First-principles data

Q: What does LDA give for CGe13Si2 (space group P3m1) (+2% biaxial strain in the (0001) plane)?
A: The density of states within about 0.4 eV of the Fermi level is 0.092 states/eV per atom.

Task: estimate the PET-MAD-S 1.6 (machine-learned potential) result for TaNbRu3 (space group Cmcm).
Answer: energy of formation -0.30 eV/atom

Q: What does r2SCAN give for C2 V3 (space group Cmcm, No. 63)?
A: The energy of formation is -0.64 eV/atom.

Q: What does LDA give for Np1 Sb1 Te1 (space group P4/nmm, No. 129)?
A: The volume is 25.8 Å³/atom.

Task: estimate the HLE17 result for Al1 Ga4 N6 P1 (space group R3, No. 146) (on the lattice of Ga4AlBN6).
Answer: mean electron mass 0.93 m_e

Q: What does PBEsol give for Ag1 Co1 Ir1 Ti1 (space group P4_222, No. 93)?
A: The density of states within about 0.4 eV of the Fermi level is 0.804 states/eV per atom, the spin polarisation near the Fermi level is -42.41 % and the largest spin moment on one atom is 0.980 μB.

Task: estimate the HSE06 result for Pt4 Sn1 U1 (space group F-43m, No. 216).
Answer: energy of formation -0.75 eV/atom

Task: estimate the SevenNet-0 (machine-learned potential) result for Cu1 Ni2 Sn1 (space group Amm2, No. 38).
Answer: volume 13.3 Å³/atom
In the lab, Cu1 Ni2 Sn1 (Fm-3m) shows a volume of 13.05 Å³/atom (diffraction).